Compound	Space group	Case	Method	Remark	Result	experiment
Zr3Al2	P42/mnm	-	r2SCAN	-	elastic shear modulus 69 GPa; Young's modulus E 172 GPa	-
(NO2)SbF6	Cmmm	-	r2SCAN+rVV10	-	net magnetization 0.0 μB/atom	-
MnCoB2	Amm2	(113) surface	r2SCAN	-	E_surf 2.4 J m-2	-
Sr12Ta7IO32	P1	-	HSE06	-	calculated band gap Eg 5.1 eV	-
Ag7Po6	Pmm2	-	r2SCAN	-	net magnetization 0.0 μB/atom	-
Fe4Al3	I4/mmm	neutral iron-site vacancy	r2SCAN	-	vacancy-induced Δμ_tot 2.07 Bohr magnetons	-
AcSnGe	I41md	-	r2SCAN	-	E_form -0.6 eV atom⁻¹	-
LiAlC	P63mc	(10-10) facet	r2SCAN	-	E_surf 1.0 J m-2	-
rhombohedral BiAlO3	R3c	-	HSE06	-	calculated band gap Eg 4.1 eV	-
Th2CoSi3	P6/mmm	-	r2SCAN	-	calculated density 8.51 g/cm3; energy relative to the most stable decomposition products -36 meV per atom; cohesive energy per atom 5.89 eV atom⁻¹; electronic density of states at the Fermi level N(EF) 0.30 per eV per atom	-
Hf5Sb3As	P63/mcm	(11-22) facet	r2SCAN	-	E_surf 0.9 J m-2	-
CsTh2As2P	P3m1	(11-20) facet	r2SCAN+rVV10	-	E_surf 1.1 J m-2	-
PtMoO4	I-4	-	r2SCAN+U	with spin-orbit coupling	energy relative to the most stable decomposition products 94 meV per atom	-
SbF5	C2/c	-	r2SCAN+rVV10	-	net magnetization 0.0 μB/atom	-
CuInS2	C222	-	PBE0	-	E_form -0.7 eV atom⁻¹	CuInS2 (I-42d): formation enthalpy -221.7 kJ/mol
CoAl6	Cmcm	(110) facet, no spin	r2SCAN	-	E_surf 1.1 J m-2	-